Simulation summary

tetragonal ordered NiPdGe₀.₅Si₀.₅ in No. 123 (2 + 2 superlattice) was studied in r2SCAN meta-GGA, where its mass density equals 8.345 g cm⁻³, its average nearest-neighbor distance ⟨d_NN⟩ equals 2.373 Å, its a-axis lattice constant equals 3.976 Å, its cell length c equals 10.85 Å, its average distance from Ni to its 9 nearest neighbors equals 2.554 Å and its average distance from Pd to its 9 nearest neighbors equals 2.666 Å.

Within optB88-vdW, orthorhombic Li₂GeTe₃ in No. 44 (remark: doubtful: it includes the strain energy of another functional's geometry) is found to have a ΔE_f of -0.57 eV/atom.

Within r2SCAN meta-GGA, tetragonal Hf₂Ge in No. 140 is found to have an atomic volume of 19.1 Å3/atom.

anatase-type SnO2 in I41/amd was studied in DFT-LDA, where its atomic volume equals 13.2 Å3/atom. Experiment gives SnO2 (P42/mnm) a volume of 11.92 Å³/atom (diffraction).

Within DFT-LDA, hexagonal InScK₂O₄ in No. 187 (2 + 2 superlattice) is found to have a m_h* (harmonic average over directions) of 1.219 mₑ.

tetragonal ordered Ta₀.₅Nb₀.₅Mo₃ in No. 123 (1 + 1 superlattice) was studied in DFT (PBEsol), where its ΔE_f equals -0.10 eV/atom.

Within r2SCAN meta-GGA, Nb4FeCu in P4/mbm (2 + 2 superlattice) is found to have an atomic volume of 15.7 Å3/atom.

FeNiCo6Al4 in Pmmm (1 + 1 superlattice) was studied in r2SCAN-L, where its magnetization M equals 0.64 Bohr magnetons per atom.